DFT results

Crystal	Space group	Case	Functional	Remark	Result	experimental value
B1 GaN	-	-	GGA-PBE	-	Poisson's ratio (Hill average) 0.226; longitudinal speed of sound in a polycrystal 7.432 km/s; transverse speed of sound in a polycrystal 4.422 km/s; elastic Debye temperature 682.2 K	GaN (P63mc): Poisson's ratio = 0.255 (isotropic average of measured elastic constants), longitudinal speed of sound = 7.8 km/s (from the single-crystal elastic constants), transverse speed of sound = 4.444 km/s (single crystal, average of measured single-crystal elastic constants); GaN (wurtzite, P63mc): Debye temperature = 600 K
NbTa2O6	P-3m1	-	MACE-MPA-0 (machine-learned potential)	doubtful: it relaxed to a cell whose proportions differ from the given one's by over 8%	formation energy -2.52 eV/atom	-
NaRb3H4	Pmmm	-	LDA	doubtful	hole mass (harmonic mean over directions) 0.641 m_e	-
BaSrTi2O6	Cm	+1% biaxial strain in the (001) plane	MACE-MPA-0+D3(BJ) (machine-learned potential)	-	lowest optical phonon at the zone centre (negative if imaginary) 83.94 cm⁻¹	-